Crystal, Symmetry, Method, Result, lab value
orthorhombic Al1 O3 Sm1, Pnma, HSE06, cell volume per atom 10.4 Å³/atom, volume = 10.46 Å³/atom (diffraction)
(211)-oriented cubic Dy1 Ga3 surface, Pm-3m, r2SCAN, γ_surf 0.75 J m-2, -